Crystal & Space group & Case & Functional & Remark & Result & observed \\
\hline
GaTaP & P$\bar{6}$2m & - & SCAN & - & density of states within about 0.2 eV of the Fermi level 0.418 states/eV per atom & - \\
MnPTe$_3$ & C2/m & biaxially strained by -2% in the (001) plane & rev-vdW-DF2 & - & density of states within about 0.2 eV of the Fermi level 0.462 states/eV per atom; largest spin moment on one atom 2.339 μB; energy relative to the unstrained cell 5.061 meV/atom; mean in-plane stress, positive in tension -1.505 GPa & - \\
AlGaCu & Fmmm & biaxially strained by -1.5% in the (001) plane & DFT (PBE) & - & density of states within about 0.2 eV of the Fermi level 0.307 states/eV per atom & - \\
VSnS4 & C2/m & +2.4% uniaxial strain along [001], other dimensions held & DFT (LDA) & - & density of states within about 0.2 eV of the Fermi level 0.581 states/eV per atom; largest spin moment on one atom 0.000 μB; spin polarisation near the Fermi level 24.78 %; energy relative to the unstrained cell 5.189 meV/atom; uniaxial stress, positive in tension 3.599 GPa & - \\
TiTaN & P4/nmm & - & DFT (PBE) & - & density of states within about 0.2 eV of the Fermi level 0.969 states/eV per atom & - \\
W$_3$GeSi$_5$ & Cm & - & DFT (PBE) & doubtful & density of states within about 0.2 eV of the Fermi level 0.109 states/eV per atom & - \\
SnSi3CGe3 & Pm & +2% biaxial strain in the (001) plane & GFN1-xTB (tight binding) & - & density of states within about 0.2 eV of the Fermi level 0.212 states/eV per atom; energy relative to the unstrained cell 4.455 meV/atom; mean in-plane stress, positive in tension 1.958 GPa & - \\
ordered Si$_{2.5}$Ge$_{0.5}$C$_2$ & R3m & - & DFT (PBEsol) & doubtful & density of states within about 0.2 eV of the Fermi level 0.130 states/eV per atom & - \\
MoReSe3Te & P3m1 & at 3 GPa & rev-vdW-DF2 & - & density of states within about 0.2 eV of the Fermi level 0.574 states/eV per atom; spin polarisation near the Fermi level 8.72 %; largest spin moment on one atom 0.345 μB & - \\
Cu & - & - & DFT (r2SCAN) & - & density of states within about 0.2 eV of the Fermi level 0.284 states/eV per atom; energy relative to the P63/mmc structure -3.86 meV/atom & - \\
ordered In$_{0.5}$Ga$_{0.5}$N & P4/mmm & - & revPBE & doubtful & density of states within about 0.2 eV of the Fermi level 0.125 states/eV per atom & - \\
WC-type NbN & P-6m2 & - & DFT (PBE) & - & density of states within about 0.2 eV of the Fermi level 0.113 states/eV per atom; shear modulus (Hill average) 213.0 GPa; Young's modulus (Hill average) 521.1 GPa; elastic constant C11 565.3 GPa; elastic constant C12 204.9 GPa; elastic constant C13 132.1 GPa & NbN (hexagonal epsilon-NbN, P63/mmc): shear modulus = 200.5 GPa (ceramic, 300 K, ultrasonic interferometry); NbN (hexagonal): Young's modulus = 480 GPa \\
ordered Mg$_{0.5}$Cd$_{0.5}$CuO$_2$ & P4mm & - & DFT (r2SCAN) & - & density of states within about 0.2 eV of the Fermi level 0.225 states/eV per atom & - \\
Al$_2$Nb$_3$TiC$_2$ & P3m1 & - & DFT (PBEsol) & - & density of states within about 0.2 eV of the Fermi level 0.380 states/eV per atom & - \\
Co$_2$RhRu & Cmmm & (001) biaxial strain, ε$_∥$ = +1.6%, ε$_⊥$ = 0 & RPBE & - & density of states within about 0.2 eV of the Fermi level 1.383 states/eV per atom; mean Fermi velocity 3.471 10⁵ m/s; spin polarisation near the Fermi level -8.56 %; largest spin moment on one atom 1.088 μB & - \\
Ti$_2$ZrN$_3$ & I4/mmm & biaxially strained by +1% in the (001) plane & DFT (PBE) & - & density of states within about 0.2 eV of the Fermi level 0.401 states/eV per atom; energy relative to the unstrained cell 3.935 meV/atom; mean in-plane stress, positive in tension 5.763 GPa & - \\
TiW$_3$ & R$\bar{3}$m & - & DFT (PBEsol) & - & density of states within about 0.2 eV of the Fermi level 0.852 states/eV per atom; mean Fermi velocity 4.894 10⁵ m/s; Drude plasma energy (in the basal plane) 6.484 eV; resistivity times mean free path, ρλ (mean over directions) 6.549 10⁻¹⁶ Ω m²; resistivity times mean free path, ρλ (in the basal plane) 7.273 10⁻¹⁶ Ω m²; resistivity times mean free path, ρλ (along c) 5.463 10⁻¹⁶ Ω m² & - \\
antiperovskite MgCNi$_3$ & - & at a pressure of 3 GPa & DFT (r2SCAN) & - & density of states within about 0.2 eV of the Fermi level 0.834 states/eV per atom & - \\
TiNbN2 & P4/mmm & +3% shear strain between [110] and [001] & DFT (PBE) & - & density of states within about 0.2 eV of the Fermi level 0.466 states/eV per atom; mean Fermi velocity 7.594 10⁵ m/s & - \\
HfTiN2 & R3m & - & DFT (PBEsol) & - & density of states within about 0.2 eV of the Fermi level 0.381 states/eV per atom; mean Fermi velocity 4.786 10⁵ m/s; Drude plasma energy (mean over directions) 4.508 eV; Drude plasma energy (in the basal plane) 4.526 eV; Drude plasma energy (along c) 4.471 eV; resistivity times mean free path, ρλ (mean over directions) 12.84 10⁻¹⁶ Ω m² & - \\
Nb$_2$BiSbS$_4$ & P$\bar{3}$m1 & biaxially strained by -1% in the (0001) plane & DFT (PBEsol) & - & density of states within about 0.2 eV of the Fermi level 0.256 states/eV per atom & - \\
orthorhombic NiGe & Pnma & - & DFT (LDA) & - & density of states within about 0.2 eV of the Fermi level 0.288 states/eV per atom & - \\
TiKOTe & Pmm2 & biaxially strained by +2% in the (010) plane & DFT (r2SCAN) & - & density of states within about 0.2 eV of the Fermi level 0.133 states/eV per atom; spin polarisation near the Fermi level 49.44 %; largest spin moment on one atom 0.910 μB & - \\
CuAgMg & Imma & ε_[010] = +1%, uniaxial & DFT (PBEsol) & - & density of states within about 0.2 eV of the Fermi level 0.386 states/eV per atom; energy relative to the unstrained cell 0.362 meV/atom; uniaxial stress, positive in tension 0.747 GPa & - \\